Calculated properties

Task: estimate the PBE+D3 result for Cl10N2Si5Te2 (space group P1).
Answer: density 2.33 g/cm³

Task: estimate the DD-r²SCANH with spin-orbit coupling result for Rb2Li14Pb3O14 (space group Immm).
Answer: calculated band gap 4.72 eV

Q: What does HSEsol give for Al6Ba2S11 (space group P1)?
A: The volume is 22.8 Å³ per atom.

Q: What does r²SCAN give for BaPtCl6 (barium chloroplatinate) (space group R-3)?
A: The formation energy is -1.51 eV per atom.
In experiments on BaPtCl6 (phase not stated), the formation enthalpy is -286.8 kcal/mol (298 K).

Q: What does r²SCAN give for CaCo2N2 (space group Immm)?
A: The bulk modulus is 143 GPa.

Q: What does HSE give for Hg4O2BrF (space group P-1)?
A: The calculated least direct gap is 2.59 eV.

Task: estimate the r²SCAN result for AcAsMnO (space group P4/nmm).
Answer: formation energy -2.18 eV per atom

Task: estimate the r²SCAN+rVV10 result for Cr2MnO6 (space group P4_2/mnm).
Answer: volume 9.3 Å³ per atom

Q: What does r²SCAN give for NaMn2AsSe (space group P3m1)?
A: The largest atomic moment is 4.12 μB, the magnetisation is 0.00 T and the lead of parallel spins over the best other order is -288 meV per magnetic atom.

Task: estimate the r²SCAN result for Ag2Al4Te7 (space group C2).
Answer: density 4.93 g/cm³, energy above competing phases 3 meV/atom and cohesive energy 3.25 eV/atom

Task: estimate the HSE result for YCuOSe (space group P4/nmm).
Answer: calculated band gap 2.51 eV
In the lab, it shows an optical gap of 2.58 eV (polycrystal, bulk sample).

Task: estimate the r²SCAN result for F7LaZr (space group P2_1).
Answer: net magnetic moment 0.00 μB per atom

Task: estimate the r²SCANh result for NaBa3TaO6 (space group R-3c).
Answer: net magnetic moment 0.00 μB per atom

Task: estimate the HSE result for F5Li4Na (space group C2/m).
Answer: calculated least direct gap 10.26 eV, density 2.67 g/cm³ and energy above competing phases 33 meV/atom

Q: What does r²SCAN give for AlGdLiSc (space group F-43m)?
A: The shear modulus is 32 GPa and the Young's modulus is 81 GPa.

Task: estimate the r²SCAN+U+rVV10 result for BaCrCsF5 (space group I4/mmm).
Answer: energy above competing phases 98 meV/atom

Q: What does r²SCAN+rVV10 give for CdCl6CrCs2 (space group I4/mmm)?
A: The density is 3.93 g/cm³, the energy above competing phases is 7 meV/atom and the cohesive energy is 3.32 eV/atom.

Task: estimate the HSE result for BC3N3Sr2 (space group Cm).
Answer: formation energy -0.27 eV per atom

Task: estimate the HSE result for BrF3PdRb2 (space group Amm2).
Answer: calculated band gap 2.98 eV

Q: What does GGA-PBE give for K2FeF6 (space group Fm-3m)?
A: The volume is 16.1 Å³ per atom.

Q: What does r²SCAN give for NaZnSb (space group P4/nmm)?
A: The volume is 24.2 Å³ per atom.
Experimentally, it has a volume of 24.61 Å³/atom (diffraction).

Q: What does HSE give for KRh2SbTe3 (space group Pm)?
A: The calculated band gap is 0.00 eV.

Q: What does r²SCAN give for Lu2N2Pd (space group I4/mmm)?
A: The density is 11.46 g/cm³, the energy above competing phases is 56 meV/atom, the cohesive energy is 6.07 eV/atom and the states at Fermi level is 0.06 per eV per atom.

Q: What does r²SCAN+rVV10 give for h-BN-type magnesia?
A: The calculated band gap is 4.05 eV.
Experiment gives MgO (phase not stated) a band gap of 7.8 eV (bulk value, approximate).